r²SCAN predicts that cubic Ba2ZrSnO6 in Fm-3m, no. 225 has a volume of 14.5 Å³ per atom. MACE-MPA-0 (machine-learned potential) predicts that Zn3SeTe2 in I-4m2 (Imm2 order) has a volume of 27.8 Å³ per atom. MACE-MPA-0 (machine-learned potential) predicts that cubic Sr2MgReS6 in Fm-3m, no. 225 has a volume of 22.4 Å³ per atom. PBE+D3(BJ) gives monoclinic NbWS4 in Cm, no. 8 a volume of 17.8 Å³ per atom. MACE-MPA-0 (machine-learned potential) gives Rb2MnTe2 in Ibam a volume of 41.0 Å³ per atom. As measured, it has a volume of 39.08 Å³/atom (diffraction). GGA-PBEsol predicts that RhCu2Al3 in Fmm2 has a volume of 13.8 Å³ per atom. PET-OMat-S (machine-learned potential) gives hcp iron in P6_3/mmc, no. 194 a volume of 10.2 Å³ per atom. When Fe (Im-3m) is measured, the volume is 11.64 Å³/atom (10 K, diffraction). LDA gives GeSi3C3Sn in P3m1 (-1.2% biaxial strain in the (11-20) plane) a volume of 13.3 Å³ per atom.